| Compound | Symmetry | System | Theory | Remark | Result | experimental value |
|---|---|---|---|---|---|---|
| NiFe | Pm-3m | - | mBEEF | - | net spin moment 1.89 Bohr magnetons per atom | Fe0.5Ni0.5 (alloy, Fm-3m): saturation moment per atom = 1.65 μB (magnetisation) |
| V2Pd | Cmmm | - | RPA@r²SCAN | - | formation energy -0.10 eV/atom | - |
| SnSTe | I212121 | - | HSE06 | - | computed direct gap Eg,dir 1.790 eV | - |
| Ti7Mo | P4/mmm | - | HSE06 | - | average DOS within approximately ±0.2 eV of the Fermi level 1.228 states/eV per atom | - |
| RbBe4As3 | P4/mmm | - | LDA | - | C33 80.04 GPa; C44 32.86 GPa; ν_VRH 0.219; aggregate compressional wave velocity VP 4.923 km/s; transverse sound velocity vt of the polycrystalline aggregate 2.953 km/s; Debye characteristic temperature from elastic data 378.3 K | - |
| Fr2AgBr6 | Fm-3m | - | mBEEF | doubtful: it includes the strain energy of another functional's geometry | formation energy -1.02 eV/atom | - |
| Y2FeC2 | C2/m | ISPIN = 1 | GGA-PBEsol | - | average DOS within approximately ±0.2 eV of the Fermi level 0.840 states/eV per atom; E − EFM (reference started ferromagnetic) 37.24 meV per Fe atom | - |
| Fe3InSn2 | P6/mmm | at 4 GPa | MACE-MPA-0 (machine-learned potential) | - | volume 17.4 Å^3/atom | - |
| fergusonite lanthanum orthoniobate | - | - | PET-OMat-S (machine-learned potential) | doubtful: the cell is unstable against strain in DFT | bulk elastic modulus 109 GPa | bulk modulus = 111 GPa |
| delta-Pd2Al3 | P-3m1 | +1.12% shear deformation between [0001] and [11-20] | BLYP | - | average DOS within approximately ±0.2 eV of the Fermi level 0.231 states/eV per atom | - |
| Pb3Hg2S5 | C2/m | - | HSE06 | - | formation energy -0.33 eV/atom | - |
| CuMnO2 | P-1 | +0.5% strain applied along the [100] axis | PBEsol+U | - | highest spin magnetic moment among all atomic sites 3.809 μ_B | unstrained CuMnO2 (triclinic low-temperature crednerite (C-1 setting), P-1): ordered moment = 3.03 μB (for Mn, 4 K, neutron powder diffraction) |
| ordered Al0.5In0.5S | R-3m | in the ScInS2 lattice | HSE06 | - | computed direct gap Eg,dir 1.966 eV | - |
| Ni2CuAl | P4/mmm | - | RPA@PBEsol | doubtful: it includes the strain energy of another functional's geometry | formation energy -0.36 eV/atom | Ni2CuAl (alloy, Pm-3m): formation enthalpy = -0.4032 eV/atom (high-temperature direct reaction calorimetry) |
| AgAu3Pb | C2/c | - | GGA-PBEsol | doubtful | length of lattice vector b 15.20 Å | - |
| V8Cr | I4/mmm | - | GGA-PBEsol | - | bulk elastic modulus 205 GPa | - |
| Zr6NiBi2 | P-62m | - | HSE06 | - | computed energy band gap 0.00 eV | - |
| Sn4HgSeTe4 | I4mm | +3% shear strain between [110] and [001] | r²SCAN+rVV10 | - | average DOS within approximately ±0.2 eV of the Fermi level 0.258 states/eV per atom | - |
| FeRh2Al4 | I4/mmm | - | MACE-MPA-0 (machine-learned potential) | without LO-TO splitting | top zone-centre optical mode 359 cm^-1 | - |
| Mg2CdI6 | C2/m | at 8 GPa | rev-vdW-DF2 | - | volume 28.0 Å^3/atom | - |
| ThSi2-type yttrium disilicide | I41/amd | - | PET-MAD-S 1.6 (machine-learned potential) | - | volume 19.2 Å^3/atom | YSi2 (P6/mmm): volume = 17.53 Å³/atom (diffraction) |
| Fe7Ni2 | P-31m | - | HSE06 | - | average DOS within approximately ±0.2 eV of the Fermi level 0.330 states/eV per atom; spin polarization around the Fermi energy -31.40 %; highest spin magnetic moment among all atomic sites 3.227 μ_B | - |
| C4H5N3O2 | P1 | at 1.5 GPa | RS-DDH | - | computed energy band gap 4.44 eV | - |
| Cs2YbBrCl3 | Cmcm | - | mTASK | doubtful | direction-averaged hole mass mh (harmonic mean) 2.684 m0 | - |